Q: What does PBE+rVV10L give for an isolated sheet of WReS<sub>4</sub> (+2% in-plane uniaxial strain perpendicular to the shortest lattice vector)?
A: The workfunction is 4.43 eV.

Experiment gives MgO (Fm-3m) a band gap of 7.8 eV (direct).
Q: What does HSEsol give for B4 MgO?
A: The computed electronic band gap is 4.90 eV.

As measured, MgSiN2 (Pna21) has a smallest direct gap of 6.35 eV (film, optical transmittance).
Q: What does DFT-HSE06 give for chalcopyrite MgSiN2 [I-42d]?
A: The computed minimum direct band gap is 4.937 eV.

Task: estimate the MACE-MPA-0 (machine-learned potential) result for ilmenite TiFeO3 [R-3] (-1.2% biaxial strain in the (0001) plane).
Answer: E(ε) − E(0) 2.901 meV/atom and half-trace of the in-plane stress tensor (compression negative) -3.488 GPa

Task: estimate the DFT-PBE result for K<sub>3</sub>NaCu<sub>4</sub>Mo<sub>4</sub>N<sub>8</sub> [I-4m2, no. 119] (external pressure of 4.5 GPa).
Answer: V/N 15.5 Å3/atom

Q: What does BLYP give for K<sub>2</sub>ClBr [R-3m, no. 166] (remark: without LO-TO splitting)?
A: The maximum zone-center phonon frequency (no LO-TO splitting) is 136 cm-1.

Experimentally, InGaP2 (alloy, F-43m) has an electron mass of 0.092 m_e (film, optically detected cyclotron resonance).
Q: What does WC give for InGaP<sub>2</sub> [P-4m2, no. 115] (in the InAlP<sub>2</sub> lattice)?
A: The CBM effective mass is 0.07 m0.

Task: estimate the DFT (LDA) result for NaInSe<sub>2</sub> [R-3m, no. 166].
Answer: computed minimum direct band gap 1.066 eV

Task: estimate the PET-MAD-S 1.6 (machine-learned potential) result for LaYPt<sub>4</sub>Si<sub>4</sub> [P4mm, no. 99].
Answer: heat of formation -1.17 eV per atom

Q: What does SevenNet-0 (machine-learned potential) give for InAuO [P4/mmm, no. 123] (remark: doubtful: it relaxed to a cell whose proportions differ from the given one's by over 8%)?
A: The min. optical phonon freq. at Γ (imag. as negative) is -60.98 cm-1.

In the lab, HfN (Fm-3m) shows a volume of 11.53 Å³/atom (diffraction).
Task: estimate the PET-MAD-S 1.6 (machine-learned potential) result for HfN [P6<sub>3</sub>/mmc, no. 194].
Answer: V/N 11.5 Å3/atom

As measured, unstrained RbBr (Fm-3m) has a band gap of 7.5 eV (at an uncertain temperature).
Task: estimate the GW (G₀W₀@PBE) result for RbBr [Fm-3m] (on the lattice of RbCl).
Answer: computed electronic band gap 7.12 eV

Task: estimate the PBE+D3(BJ) result for ZrSeTe [P63mc].
Answer: min. optical phonon freq. at Γ (imag. as negative) 18.52 cm-1

Q: What does DFT-PBE give for YGaAl2N4 [P-42m]?
A: The computed minimum direct band gap is 2.578 eV.

Q: What does DFT-PBE give for Fe3Mn2Si3 [Ibam]?
A: The lattice parameter a is 8.905 angstrom, the length of lattice vector b is 8.989 angstrom and the unit cell dimension c is 4.630 angstrom.

When SrTiO3 (I4/mcm) is measured, the band gap is 3.26 eV (perovskite, single crystal, 3 K, optical absorption).
Q: What does DFT-PBEsol give for tetragonal SrTiO<sub>3</sub>?
A: The computed minimum direct band gap is 1.924 eV.